First-principles data

RbCuS (space group I4/mmm), started as I4/mmm | r²SCAN (remark: without LO-TO splitting) | maximum zone-center phonon frequency (no LO-TO splitting) 414 1/cm
TaRu3Ge2 (space group P4/mmm), -1.6% uniaxial strain along [001] | GGA-PBEsol | lowest Γ-point phonon frequency excluding acoustic modes (imaginary reported as negative) 88.04 1/cm
LaCoAgSi2 (space group F222) | r²SCAN | V/N 18.2 Å³ per atom
Sc3AgAl2 (space group P4/mmm) | r²SCAN | formation energy from the elements -0.42 eV atom⁻¹
Ag3BiS2Te2 (space group C2) | r²SCAN | V/N 29.1 Å³ per atom
Ti4V4C3N (space group I4mm) | rSCAN (remark: doubtful: it includes the strain energy of another functional's geometry) | formation energy from the elements -0.87 eV atom⁻¹
ordered AlTe0.5Se0.5 (space group R3m) | mBEEF | m_h* (harmonic average over directions) 0.477 mₑ
ordered Sr2Zn0.5Cd0.5Bi2 (space group Cm), +1.2% biaxial strain in the (001) plane | MACE-MPA-0 (machine-learned potential) | strain energy 1.206 meV per atom | mean biaxial stress (tension positive) 0.514 GPa
La3Ni2Au (space group P4/mmm) | HSE | bulk modulus B 66 GPa
Pd5Ge7 (space group I4mm) | GGA-PBEsol | lowest Γ-point phonon frequency excluding acoustic modes (imaginary reported as negative) 62.10 1/cm
coloradoite (HgTe), -1% uniaxial strain along [110] | GGA-PBEsol | V/N 34.5 Å³ per atom [lab value: unstrained HgTe (F-43m): volume 33.70 Å³/atom (diffraction)]
B7NSb6 (space group R3) | PET-OMat-S+D3(BJ) (machine-learned potential) | bulk modulus B 118 GPa